{"compound": "InAl2BSb4", "space_group": "R3m", "method": "HSE06 hybrid DFT", "density of states within about 0.2 eV of the Fermi level [states/eV per atom]": 0.035}
{"compound": "Al2SiZr", "space_group": "I4/mmm", "method": "DFT-LDA", "formation energy [eV per atom]": -0.52}
{"compound": "S3SeSnTa", "space_group": "P3m1", "method": "rVV10", "lowest optical phonon at the zone centre (negative if imaginary) [cm⁻¹]": -65.67}
{"compound": "L12 AgPt3", "space_group": "Pm-3m", "system": "+1.6% [001] uniaxial strain, lateral dimensions fixed", "method": "r2SCAN meta-GGA", "lowest optical phonon at the zone centre (negative if imaginary) [cm⁻¹]": 113.2}
{"compound": "HgSSe3Zn3", "space_group": "Cm", "method": "HSE06 hybrid DFT", "volume [Å³ per atom]": 23.7}
{"compound": "CHfSnZr", "space_group": "P63mc", "method": "TPSS", "volume [Å³ per atom]": 17.6}
{"compound": "hcp Rb", "space_group": "P63/mmc", "method": "MACE-MPA-0 (machine-learned potential)", "volume [Å³ per atom]": 94.7, "experiment": "Rb (Im-3m): volume 88.14 Å³/atom (77 K, diffraction)"}
{"compound": "LuRb2S4Sc", "space_group": "P-3m1", "method": "WC", "hole mass (harmonic mean over directions) [m_e]": 0.581}
{"compound": "CuHfIr2", "space_group": "P4/mmm", "method": "r²SCAN+SOC", "density of states within about 0.2 eV of the Fermi level [states/eV per atom]": 0.808}
{"compound": "Pt4S4SiSn3", "space_group": "P1", "method": "DFT-LDA", "remark": "doubtful: it includes the strain energy of another functional's geometry", "energy of mixing from PtSiS and PtSnS in the Pca21 structure [meV/atom]": 31.08}
{"compound": "Ga2N3ScZr6", "space_group": "C2/m", "method": "r2SCAN meta-GGA", "density of states within about 0.4 eV of the Fermi level [states/eV per atom]": 0.719}
{"compound": "AlCrCu2O4", "space_group": "C2/m", "method": "r2SCAN meta-GGA", "electron effective mass [electron masses]": 0.89}
{"compound": "BeGe2MgP4", "space_group": "I-4", "method": "DD-RSH-CAM", "calculated band gap [eV]": 1.94}
{"compound": "AgCuInSc", "space_group": "F-43m", "system": "(001) plane strained biaxially by +2%", "method": "HSE06 hybrid DFT", "volume [Å³ per atom]": 18.2}
{"compound": "Nb4WMo3", "space_group": "P4/mmm", "method": "PET-MAD-S 1.6 (machine-learned potential)", "volume [Å³ per atom]": 16.9}
{"compound": "AlGaN2", "space_group": "R3m", "system": "(0001) plane strained biaxially by -0.8%", "method": "PET-OMAD-S+D3(BJ) (machine-learned potential)", "energy relative to the unstrained cell [meV/atom]": 1.970, "mean in-plane stress, positive in tension [GPa]": -3.723}